When monoclinic BeAt2 (C2/c, No. 15) is calculated with DD-RSH-CAM, the calculated band gap is 4.9 eV.

When tetragonal Ga3P2Sb (I-4m2, No. 119) (+2.4% biaxial strain in (001), no Poisson relaxation) is calculated with TASK, the calculated band gap is 1.2 eV. Experimentally, Ga3P2Sb (alloy, F-43m) has a band gap of 1.65 eV (film).

We ran r2SCAN on MgAlGaO4 (Imma) and found that its lowest optical phonon at the zone centre (negative if imaginary) is 210.9 cm⁻¹, its mean lattice thermal conductivity at 300 K is 39.92 W/(m K) and its mean lattice thermal conductivity at 300 K with a single isotope of each element is 40.80 W/(m K).

We ran LDA on tetragonal Hg2STe (P-4m2, No. 115) (+3% isotropic strain within the (001) plane) and found that its energy relative to the unstrained cell is 6.503 meV/atom and its mean in-plane stress, positive in tension is 1.148 GPa.

When Cs2ZnF5 (P4/mmm) (+1% biaxial strain in the (001) plane) is calculated with LDA, the lowest optical phonon at the zone centre (negative if imaginary) is 64.33 cm⁻¹.

When orthorhombic Fr2NaGaCl3F3 (Fmm2, No. 42) is calculated with r2SCAN, the mean electron mass is 0.47 m_e.

We ran PBEsol on trigonal Ca2Ni3 (P-3m1, No. 164) and found that its energy of formation is -0.1 eV/atom.

We ran PBEsol on 10H-SiC (P3m1, No. 156) (remark: without LO-TO splitting) and found that its top optical phonon is 942 cm-1. As measured, SiC (3-layer polytype, F-43m) has a highest zone-centre phonon of 795 cm⁻¹ (Raman).

We ran HSE06 on L12 Ni3Sn (Pm-3m, No. 221) (+1.5% isotropic strain within the (001) plane) and found that its calculated band gap is 0.0 eV. Measurements on unstrained Ni3Sn (P63/mmc) find a band gap of 0 eV (a metal, no gap).

When cuprite Cu2O (+2.25% [111] uniaxial strain) is calculated with PBEsol (remark: without LO-TO splitting), the top optical phonon is 658 cm-1. In the lab, unstrained Cu2O (cuprite, Pn-3m) shows a highest zone-centre phonon of 605 cm⁻¹ (single crystal, infrared reflectance with Kramers-Kronig transformation).

We ran r2SCAN on tetragonal Na2HgSe2 (I4/mmm, No. 139) (+1.6% biaxial strain in (001), no Poisson relaxation) and found that its mean distance to the nearest neighbour is 2.675 Å, its shortest distance from Na to its first shell of neighbours is 3.039 Å and its longest distance from Na to its first shell of neighbours is 3.061 Å.

When monoclinic Sc2Te2O6ClF (Pm, No. 6) is calculated with r2SCAN, the static permittivity is 9.

We ran PBEsol on triclinic CsSiS3 (P-1, No. 2) (-1.5% [100] uniaxial strain) and found that its static permittivity is 8.

We ran Stillinger-Weber (force field) on hexagonal ZnS (P63mc, No. 186) and found that its volume is 20 Å³/atom. Experimentally, ZnS (10-layer polytype, P63mc) has a volume of 19.76 Å³/atom (diffraction).

We ran BLYP on orthorhombic Au2CdSiSe2Te2 (Fmm2, No. 42) and found that its energy of formation is -0.2 eV/atom.

We ran PBEsol on MgTa2O6 (P42/mnm) (+3% biaxial strain in the (001) plane, other dimensions held) and found that its calculated band gap is 2.8 eV. Measurements on unstrained MgTa2O6 (P42/mnm) find a band gap of 4.28 eV (absorption edge in optical transmission).

We ran PBEsol on cubic ZrTaNb2 (Fm-3m, No. 225) and found that its bulk modulus is 161 GPa.

When Mg2HgZn3S6 (P3m1) is calculated with PET-OMat-S (machine-learned potential), the energy of formation is -0.9 eV/atom.

When WMo2Ta (P4/mmm) (on the lattice of WMo2Cr) is calculated with HSE06, the calculated band gap is 0.0 eV.

We ran HSE06 on rhombohedral Pb4ZnS4Se (R3m, No. 160) and found that its calculated smallest direct gap is 1.908 eV.

When hexagonal TiAg3 (P63/mmc, No. 194) is calculated with HSE03, the density of states within about 0.2 eV of the Fermi level is 0.493 states/eV per atom, the spin polarisation near the Fermi level is 16.90 % and the largest spin moment on one atom is 1.534 μB.

When tetragonal MgSeO4 (I-4, No. 82) (+1.5% biaxial strain in (001), no Poisson relaxation) is calculated with PBEsol, the static permittivity is 4.

We ran PBEsol on orthorhombic MgCd3SeTe3 (Pmm2, No. 25) (+2% [010] uniaxial strain) (remark: doubtful) and found that its mean electronic relative permittivity is 7.825 and its long-wavelength refractive index (mean over directions) is 2.797.

When monoclinic YHOSe (P21/m, No. 11) is calculated with HISS, the calculated band gap is 3.5 eV.

We ran LDA on tetragonal Hf2TaWC4 (I4/mmm, No. 139) (remark: doubtful: it includes the strain energy of another functional's geometry) and found that its energy of formation is -0.7 eV/atom.

When orthorhombic YWO4 (Cmmm, No. 65) is calculated with HSE06, the energy of formation is -2.6 eV/atom.

When CsNbO3 (P4mm) is calculated with rSCAN, the calculated smallest direct gap is 2.959 eV.

We ran r2SCAN on Al2CTe (P-4m2) and found that its density of states within about 0.4 eV of the Fermi level is 0.166 states/eV per atom and its highest zone-centre vibration of the computed cell is 630.6 cm⁻¹.

We ran r2SCAN on VTa (P4/nmm) (remark: doubtful) and found that its resistivity from phonons at 300 K (in the basal plane) is 34.47 μΩ cm, its resistivity from phonons at 300 K (along c) is 45.11 μΩ cm, its electron-phonon coupling constant λ is 1.601 and its electrons' mean free path at 300 K is 1.428 nm. As measured, Ta0.5V0.5 (alloy, Im-3m) has an electron–phonon coupling constant of 0.558 (by McMillan's formula, McMillan formula).

We ran optB86b-vdW on monoclinic MgAgSe2O6 (C2/m, No. 12) and found that its calculated band gap is 0.0 eV.

We ran PET-OMat-S (machine-learned potential) on tetragonal Zr5Co (P4/mmm, No. 123) (remark: without LO-TO splitting) and found that its top optical phonon is 189 cm-1.

We ran HISS on In3BN3P (P3m1) (+2% biaxial strain in the (11-20) plane) and found that its calculated band gap is 0.4 eV.